Simulation summary

SrCaVO4 (I4mm, No. 107) was studied in MACE-MPA-0 (machine-learned potential), where its frequency of the lowest Γ-point optical mode (negative values denote imaginary frequencies) equals 78.52 1/cm.
TiTaC2 (R-3m, No. 166) was studied in GGA-PBEsol, where its a-axis lattice constant equals 3.097 Å, its lattice parameter c equals 15.12 Å, its D_calc equals 10.03 g/cm3 and its nearest-neighbor distance averaged over all atoms equals 2.181 Å.
Within r2SCAN+D3(BJ), Hf3Zr2S3Se7 (P3m1, No. 156) is found to have a hole conductivity effective mass (directional harmonic mean) of 0.295 m_0.
Within GLLB-SC, Tl3Cl2Br (P-6m2, No. 187) is found to have a hole conductivity effective mass (directional harmonic mean) of 0.534 m_0.
Within PBE+D3(BJ), Tl2SbBi (P4/mmm, No. 123) is found to have a mean atomic volume of 30 A^3/atom.
SiGe (Pmma, No. 51) (uniaxially strained by -2.4% along [001]) was studied in PET-MAD-S 1.6 (machine-learned potential), where its mean atomic volume equals 21 A^3/atom.
KMgF3 (Pm-3m, No. 221) (constrained to the KMnF3 lattice) was studied in WC, where its calculated bandgap equals 6.0 eV.
Within MACE-MPA-0+D3(BJ) (machine-learned potential), ZnSnPSb (I212121) is found to have a B0 of 63 GPa.
InAlPAs (R3m) was studied in MACE-MPA-0 (machine-learned potential), where its mean atomic volume equals 25 A^3/atom.
CuAlTe2 (P3m1) (at 2 GPa) was studied in GGA-PBEsol, where its frequency of the lowest Γ-point optical mode (negative values denote imaginary frequencies) equals 29.63 1/cm.
HfZrO4 (I41md, No. 109) was studied in SevenNet-l3i5 (machine-learned potential), where its mean atomic volume equals 12 A^3/atom.
Li2HgGeO4 (C2221) was studied in GGA-PBEsol, where its a-axis lattice constant equals 7.534 Å, its lattice parameter b equals 8.262 Å, its lattice parameter c equals 6.472 Å, its D_calc equals 5.788 g/cm3, its nearest-neighbor distance averaged over all atoms equals 1.870 Å and its minimum first-shell distance around Hg equals 2.197 Å.
fluorite-type SrCl2 (Fm-3m) was studied in HSE06@PBE, where its calculated lowest direct bandgap equals 6.813 eV. Experimentally, it has a band gap of 7.5 eV (Cl K and L2).
GaAl3As4 (Amm2, No. 38) was studied in PET-OMat-S+D3(BJ) (machine-learned potential), where its mean atomic volume equals 23 A^3/atom.
Within r2SCAN meta-GGA, LuYSi2O7 (C2/c, No. 15) is found to have a formation enthalpy of -3.5 eV atom⁻¹.
Co4NiAl5 (P4/m, No. 83) ((001) in-plane biaxial strain of -2.4%) was studied in GGA-PBE, where its strain along the (001) plane normal equals 3.400 %.
GeSiO4 (Cmmm, No. 65) (uniaxially strained by +0.8% along [100]) was studied in PBE+D3, where its mean atomic volume equals 9 A^3/atom.
CaMg2Sb2 (P-3m1, No. 164) (+1.5% biaxial strain in (0001), no Poisson relaxation) was studied in DFT-LDA, where its strain energy per atom equals 4.561 meV/atom and its mean biaxial stress (tension positive) equals 1.731 GPa.
Within GGA-PBEsol, Nb7Co6 (R-3m, No. 166) (uniaxially strained by +0.5% along [0001]) is found to have a near-Fermi-level density of states (DOS, window half-width ≈ 0.4 eV) of 1.074 states/eV per atom, a strain energy per atom of 0.302 meV/atom and a longitudinal stress in uniaxial tension (+) or compression (−) of 1.458 GPa.
TaRu (P4/mmm, No. 123) was studied in GGA-PBEsol, where its D_calc equals 15.12 g/cm3, its nearest-neighbor distance averaged over all atoms equals 2.727 Å, its a-axis lattice constant equals 3.029 Å, its lattice parameter c equals 3.376 Å and its Ta-site bond length averaged over the 14 nearest neighbours equals 2.906 Å. As measured, it has a density of 14.83 g/cm³ (L1_0) and a = 3.155, c = 3.206 Å (diffraction).
Within GGA-PBE, alpha-Fe ((001) in-plane biaxial strain of +2%) is found to have a near-Fermi-level density of states (DOS, window half-width ≈ 0.2 eV) of 0.993 states/eV per atom, an avg. Fermi velocity vF of 3.812 10⁵ m/s, a spin polarization near the Fermi level of 42.37 %, a maximum atom-resolved spin moment of 2.229 Bohr magnetons and a mean biaxial stress (tension positive) of 5.221 GPa. When unstrained Fe (Im-3m) is measured, the ordered moment is 2.2 μB (for Fe, polarized neutron diffraction).
Cs4Mn3HgF12 (R-3m, No. 166) was studied in r2SCAN meta-GGA, where its maximum atom-resolved spin moment equals 4.590 Bohr magnetons.
Within DFT-LDA, PdPt (P4/mmm, No. 123) (constrained to the PdNi lattice) is found to have a near-Fermi-level density of states (DOS, window half-width ≈ 0.2 eV) of 1.307 states/eV per atom and an avg. Fermi velocity vF of 4.480 10⁵ m/s.
Within WC, Pt2PdNiGe4 (Pm, No. 6) (at 6 GPa) is found to have a calculated bandgap of 0.0 eV.